Computed values

orthorhombic Pd3Ti (space group Pmmn) by DFT (PBEsol) → volume 14.6 Å³/atom [experiment: Pd3Ti (Pm-3m): volume 13.94 Å³/atom (diffraction)]
trigonal AlGa7S8 (space group P3m1) by r²SCAN+D3(BJ) → calculated smallest direct gap 2.249 eV
CaMnTeSO8 (space group P3m1) by DFT (PBEsol) (remark: doubtful) → hole mass (harmonic mean over directions) 2.795 m_e
orthorhombic LaGaO3 (lanthanum gallium oxide) (space group Imma) by HSE12 → calculated smallest direct gap 5.880 eV [experiment: LaGaO3 (orthorhombic perovskite, Pnma): band gap 4.4 eV]
Sr6Ca6SnSi5 (space group P-6), +1.5% biaxial strain in the (0001) plane by PBE0 → calculated smallest direct gap 0.966 eV
monoclinic Al5As2Sb3 (space group C2) by DFT (PBEsol) (remark: doubtful) → electron effective mass 0.32 m_e
Ru2AgCu4 (space group R3m) by DFT (PBEsol) → formation energy 0.25 eV/atom
rhombohedral Ba6Mn2N6O (space group R-3) by r2SCAN meta-GGA → density of states within about 0.4 eV of the Fermi level 0.283 states/eV per atom, spin polarisation near the Fermi level 93.09 %, largest spin moment on one atom 0.575 μB
cubic Al2Pd (space group Fm-3m), at 16 GPa by HSE06 hybrid DFT → calculated band gap 0.00 eV
tetragonal MoTa7 (space group P4/mmm), (001) plane strained biaxially by -1% by optPBE-vdW → density of states within about 0.2 eV of the Fermi level 1.253 states/eV per atom, mean in-plane stress, positive in tension -2.684 GPa
trigonal BrPPo (space group P3m1) by r²SCAN+D3(BJ) → bulk modulus 29 GPa
monoclinic Au4V (space group C2/m), (100) plane strained biaxially by +1% by r2SCAN meta-GGA → longest distance from V to its first shell of neighbours 2.912 Å, strain normal to the (100) plane -1.325 %
trigonal BiO6SrTa (space group P312) by BLYP → electron effective mass 0.49 m_e
tetragonal AgZn8 (space group I4/mmm) by DFT (PBEsol) → density of states within about 0.2 eV of the Fermi level 0.347 states/eV per atom
tetragonal C4Cu2KRb (space group P-4m2), at 4 GPa by HSE06 hybrid DFT → volume 20.4 Å³/atom
Ti2Co7 (space group C2/m) by DFT (PBEsol) (remark: doubtful: it relaxed to a cell whose proportions differ from the given one's by over 8%) → volume 11.4 Å³/atom
cubic O3SrV (space group Pm-3m), [110]–[001] shear strain: +2.25% by HSE06 hybrid DFT → magnetic moment 0.20 μB/atom
trigonal GeO6Si2Zn (space group P3m1) by DFT (PBEsol) → density of states within about 0.2 eV of the Fermi level 0.077 states/eV per atom
orthorhombic Ga4Zr3 (space group Immm) by r2SCAN meta-GGA → longest distance from Zr to its first shell of neighbours 3.240 Å
MnRh2Se4 (space group C2/m) by DFT (PBEsol) → density of states within about 0.2 eV of the Fermi level 0.535 states/eV per atom, spin polarisation near the Fermi level -21.88 %, largest spin moment on one atom 3.652 μB
monoclinic AgPt2S4 (space group P2/m) by MACE-MPA-0 (machine-learned potential) → bulk modulus 84 GPa
tetragonal Mo3Ti5 (space group P4/mmm), ε_[001] = -0.75%, uniaxial by HSE06 hybrid DFT → calculated band gap 0.00 eV [experiment: unstrained Ti0.625Mo0.375 (alloy, bcc, Im-3m): band gap 0 eV (a metal, no gap)]
PbCrF6 (space group R-3m) by r2SCAN meta-GGA → density 6.078 g/cm³, mean distance to the nearest neighbour 1.937 Å, lattice constant a 7.155 Å, lattice constant c 6.898 Å, mean distance from the Pb site to its 12 nearest neighbours 2.717 Å
tetragonal FeIrTi2 (space group P4/mmm) by DFT (PBEsol) → lowest optical phonon at the zone centre (negative if imaginary) 140.1 cm⁻¹
TlInCl6 (space group C2), -2.4% biaxial strain in the (001) plane by M05 → calculated smallest direct gap 5.054 eV
cubic Co4PtTi (space group F-43m), (111) plane strained biaxially by -0.5% by DFT (PBEsol) → volume 11.8 Å³/atom
rhombohedral GaLiMn2O6 (space group R3), AFM, alternating (0001) planes by r2SCAN meta-GGA → largest spin moment on one atom 2.751 μB, energy relative to the ferromagnetic start 11.75 meV per Mn atom
rhombohedral Au4Ca4GeSi3 (space group R3) by MACE-MPA-0 (machine-learned potential) (remark: without LO-TO splitting) → highest zone-center phonon 306 cm-1
cubic IrMn7 (space group Fm-3m), ε_[001] = +0.5%, uniaxial by r2SCAN meta-GGA (remark: doubtful) → energy relative to the unstrained cell -0.004 meV/atom, uniaxial stress, positive in tension 0.106 GPa
Sr4CaS5 (space group I4/mmm) by WC → lowest optical phonon at the zone centre (negative if imaginary) 53.22 cm⁻¹
rhombohedral Ta5W2 (space group R-3m) by HSE06 hybrid DFT → volume 17.4 Å³/atom
triclinic AsAu2CuO4 (space group P1) by r2SCAN meta-GGA → volume 14.7 Å³/atom